DFT results

EAM (force field) gives Zr5Pt3 (P-4m2) a volume of 21 Å³/atom. DFT (LDA) gives Pb2Ru2Sr (I4/mmm) a volume of 23 Å³/atom. Experiment gives CO2 (Pa-3) at ambient pressure a volume of 14.82 Å³/atom (150 K, diffraction). PBEsol+D4 gives CO2 (R-3c) (at 1 GPa) a volume of 13 Å³/atom. MACE-MPA-0 (machine-learned potential) gives MoVB3 (Amm2) (Amm2 order with 56% unlike pairs) a volume of 9 Å³/atom. r²SCAN+D3(BJ) gives NbHf2Se2Te4 (P3m1) (+1.5% biaxial strain in the (0001) plane) a volume of 28 Å³/atom. r²SCAN+D3(BJ) gives VRbOI4 (C2/m) a volume of 33 Å³/atom. r²SCAN+D3(BJ) gives Ga3In3Se4Te2 (Cm) a volume of 29 Å³/atom. DFT-r2SCAN predicts that In2B2Al3As7 (R3m) (-1% biaxial strain in the (0001) plane) has a volume of 22 Å³/atom. In experiments on YS (Fm-3m), the volume is 20.65 Å³/atom (diffraction). vdW-DF3-opt1 gives rock-salt YS (Fm-3m) a volume of 21 Å³/atom. As measured, unstrained SnPt (P63/mmc) has a volume of 19.91 Å³/atom (diffraction). DFT-PBEsol gives NiAs-type SnPt (+2.25% biaxial strain in the (11-20) plane) a volume of 20 Å³/atom. As measured, unstrained VYO4 (I41/amd) has a volume of 13.28 Å³/atom (diffraction). DFT-r2SCAN predicts that wakefieldite (VYO4) (-1% biaxial strain in the (100) plane) has a volume of 13 Å³/atom. In experiments on BaAg2 (Imma), the volume is 27.99 Å³/atom (293 K, diffraction). HISS predicts that BaAg2 (Cmmm) has a volume of 31 Å³/atom. DFT-PBEsol gives ZnMg3Ba4 (P4/mmm) a volume of 37 Å³/atom. DFT-HSE06 gives GaNiV (P63/mmc) a volume of 12 Å³/atom. PET-OMat-S (machine-learned potential) gives Ni14MoV (Imm2) a volume of 11 Å³/atom. DFT-PBEsol gives Ga10NiLa2 (I4/mmm) a volume of 18 Å³/atom.